First-principles data

MgMo3S4 [P1]
functional: r2SCAN
volume: 18.1 A^3/atom

HfLaO6Ta [Pna21]
functional: r2SCAN+rVV10
magnetic moment per atom: 0.00 μB/atom

F4K3O2SnTl [Aea2]
functional: r2SCAN+rVV10
bulk modulus K: 49 GPa

Al4O8Ti [C2/m]
functional: r2SCAN
shear modulus G: 104 GPa
E: 263 GPa

O5V2 [Imm2]
functional: r2SCAN+U
shear modulus G: 36 GPa
E: 90 GPa

BiInO6W [Pca21]
functional: r2SCAN+rVV10
mass per unit volume: 8.68 g/cc
decomposition energy (negative if stable): 37 meV/atom
cohesive energy: 5.38 eV/atom

AgBiO3 [Pnn2]
functional: HSE06
calculated E_gap: 0.61 eV
measured: AgBiO3 (R-3): band gap = 0.87 eV (powder, UV-vis spectra)

C4Ta5Ti [C2/m]
functional: r2SCAN
magnetic moment per atom: 0.00 μB/atom